rhombohedral Ag2TaSbO6 in R-3 / DFT-PBE / lowest optical phonon at the zone centre (negative if imaginary) 71.40 cm⁻¹ / mean electronic relative permittivity 5.868 / long-wavelength refractive index (mean over directions) 2.422
orthorhombic MnFeCoPd in Amm2 / DFT-PBEsol / net moment 2.2 μB per atom
Mg2ZnO3 in P-3m1, +0.8% uniaxial strain along [0001] / DFT-PBEsol / lowest optical phonon at the zone centre (negative if imaginary) 134.4 cm⁻¹ / mean electronic relative permittivity 3.805 / long-wavelength refractive index (mean over directions) 1.950 / birefringence (extraordinary less ordinary index) -0.016
LaBiAl2O6 in P4/mmm / DFT-r2SCAN / volume 11 Å³ per atom
rhombohedral Al2NP in R3m / DFT-PBEsol / shear modulus (Hill average) 53.83 GPa / Young's modulus (Hill average) 139.3 GPa / elastic constant C11 180.3 GPa / elastic constant C12 63.34 GPa / elastic constant C13 68.59 GPa / elastic constant C33 272.0 GPa
tetragonal NbO2 in I4_1/amd, -1% equibiaxial strain in (001) / RPBE / volume 12 Å³ per atom [measured: unstrained NbO2 (I41/a): volume = 11.72 Å³/atom (diffraction)]
zircon-type ScPO4 in I41/amd / WC / calculated band gap 4.7 eV [measured: band gap = 7.2 eV]
hexagonal GaGe in P6_3mc, in the unit cell of SnGe / DFT-PBEsol (remark: doubtful) / mean Fermi velocity 4.359 10⁵ m/s
hexagonal HfCo6Ge6 in P6/mmm, +1.2% equibiaxial strain in (0001) / PET-OMat-S (machine-learned potential) / volume 13 Å³ per atom
hexagonal TiCrB in P-62m / DFT-PBE / density of states within about 0.2 eV of the Fermi level 0.781 states/eV per atom / spin polarisation near the Fermi level 47.71 % / largest spin moment on one atom 0.830 μB
orthorhombic Pb2Si in Imm2, +0.75% axial strain in the [100] direction / DFT (LDA) / density of states within about 0.2 eV of the Fermi level 0.206 states/eV per atom / energy relative to the unstrained cell 0.173 meV/atom / uniaxial stress, positive in tension 0.296 GPa
orthorhombic HfVO4 in Cmmm / DFT-PBE / volume 11 Å³ per atom